Calculations on PtMgO2 in R-3m with SevenNet-l3i5 (machine-learned potential) (remark: without LO-TO splitting) yield a top optical phonon of 739 cm-1.
Calculations on Tl2TeCl6 in Fm-3m (-2% uniaxial strain along [001]) with DFT (LDA) (remark: without LO-TO splitting) yield a top optical phonon of 312 cm-1.
With DFT-PBEsol, we obtain for trigonal AlCuTe2 in P3m1 ((0001) biaxial strain, ε = -2%) (remark: without LO-TO splitting) a top optical phonon of 351 cm-1.
With PW91, we obtain for hexagonal InGaO3 in P63/mmc (remark: without LO-TO splitting) a top optical phonon of 633 cm-1.
Calculations on SnSiO4 in Cmmm (at 8 GPa) with MACE-MPA-0+D3(BJ) (machine-learned potential) (remark: without LO-TO splitting) yield a top optical phonon of 878 cm-1.
With PET-OMAD-S (machine-learned potential), we obtain for trigonal HgGeNAs in P3m1 (remark: without LO-TO splitting) a top optical phonon of 661 cm-1.
With GFN1-xTB (tight binding), we obtain for trigonal WZrS3Se in P3m1 (remark: doubtful: it relaxed to a cell whose proportions differ from the given one's by over 8%; without LO-TO splitting) a top optical phonon of 378 cm-1.
With PET-MAD-S 1.6 (machine-learned potential), we obtain for SbF3 in Pm-3m (remark: without LO-TO splitting) a top optical phonon of 131 cm-1.
With DFT-PBE, we obtain for Ba2LaSbO6 in R-3 (-1% biaxial strain in the (0001) plane) (remark: without LO-TO splitting) a top optical phonon of 684 cm-1.
Calculations on hexagonal LaSi2 in P6/mmm with DFT-PBE (remark: doubtful: differences from other cells or methods may come from unequal k-meshes, smearings or other settings; without LO-TO splitting) yield a top optical phonon of 374 cm-1.
Calculations on PbSn2SSe2 in P-3m1 (-2.4% biaxial strain in the (11-20) plane) with DFT-PBEsol (remark: without LO-TO splitting) yield a top optical phonon of 210 cm-1.
With DFT-PBEsol, we obtain for tetragonal NiPt2Ru in P4/mmm (remark: without LO-TO splitting) a top optical phonon of 223 cm-1.
Calculations on tetragonal NbGeO4 in I-4m2 with PET-OMAD-S (machine-learned potential) (remark: without LO-TO splitting) yield a top optical phonon of 651 cm-1.
Calculations on tetragonal WPbBa2O6 in I4/m with PET-OMat-S (machine-learned potential) (remark: without LO-TO splitting) yield a top optical phonon of 757 cm-1.
Calculations on orthorhombic Nb2W in Fmmm with SevenNet-0 (machine-learned potential) (remark: without LO-TO splitting) yield a top optical phonon of 203 cm-1.
With DFT-PBEsol, we obtain for 4H-SiC (at a pressure of 9 GPa) (remark: without LO-TO splitting) a top optical phonon of 947 cm-1. In experiments on SiC (3-layer polytype, F-43m) at ambient pressure, the highest zone-centre phonon is 795 cm⁻¹ (Raman).
With MACE-MPA-0 (machine-learned potential), we obtain for orthorhombic SnTiPb2O6 in Pmm2 (remark: without LO-TO splitting) a top optical phonon of 680 cm-1.
With CHGNet 0.3.0 (machine-learned potential), we obtain for wurtzite AlAs in P63mc (+1.5% uniaxial strain along [1-100]) (remark: without LO-TO splitting) a top optical phonon of 221 cm-1. In the lab, unstrained AlAs (zinc blende, F-43m) shows a highest zone-centre phonon of 363 cm⁻¹ (Raman).
Calculations on Mg2Cd2HgS5 in P3m1 with PET-OMat-S (machine-learned potential) (remark: without LO-TO splitting) yield a top optical phonon of 363 cm-1.
Calculations on tetragonal Sn3HfSe8 in I-42m with MACE-MPA-0 (machine-learned potential) (remark: without LO-TO splitting) yield a top optical phonon of 185 cm-1.
Calculations on cubic PbCdLi2 in Fm-3m (fixed Li2MgPb cell) with DFT-r2SCAN (remark: without LO-TO splitting) yield a top optical phonon of 288 cm-1.
Calculations on tetragonal Al3Ga3Au2 in P-4m2 with PET-MAD-S 1.6 (machine-learned potential) (remark: without LO-TO splitting) yield a top optical phonon of 242 cm-1.
With PET-OMat-S (machine-learned potential), we obtain for monoclinic Pt7NiSi8 in Pm (remark: without LO-TO splitting) a top optical phonon of 416 cm-1.
With DFT-PBEsol, we obtain for SnTe in R3m (remark: without LO-TO splitting) a top optical phonon of 32 cm-1. Experimentally, SnTe (rock salt, Fm-3m) has a zone-centre TO phonon of 3.2 meV (4 K).
With PBE+D3(BJ), we obtain for tetragonal SnZnO2 in I4mm (remark: without LO-TO splitting) a top optical phonon of 523 cm-1.
With PET-OMAD-S (machine-learned potential), we obtain for lonsdaleite (C) in P6_3/mmc (remark: without LO-TO splitting) a top optical phonon of 1281 cm-1. Measurements on C (diamond, Fd-3m) find a highest zone-centre phonon of 1332 cm⁻¹ (single crystal, T2g, Raman).
With CHGNet 0.3.0 (machine-learned potential), we obtain for cubic perovskite SnPbO3 in Pm-3m (remark: without LO-TO splitting) a top optical phonon of 544 cm-1.
Calculations on NaYAsBr in R3m (+2% biaxial strain in the (0001) plane) with DFT-r2SCAN (remark: without LO-TO splitting) yield a top optical phonon of 199 cm-1.
With DFT (LDA), we obtain for trigonal Ga3InSe4 in P3m1 (remark: without LO-TO splitting) a top optical phonon of 311 cm-1.
Calculations on tetragonal ZrTiPb2O6 in P4/mmm with MACE-MPA-0 (machine-learned potential) (remark: without LO-TO splitting) yield a top optical phonon of 716 cm-1.
Calculations on rocksalt YAs in Fm-3m (at a pressure of 3 GPa) with PET-OMAD-S (machine-learned potential) (remark: without LO-TO splitting) yield a top optical phonon of 194 cm-1.
With DFT-PBEsol, we obtain for wurtzite AlP in P6_3mc (at a pressure of 8 GPa) (remark: without LO-TO splitting) a top optical phonon of 475 cm-1.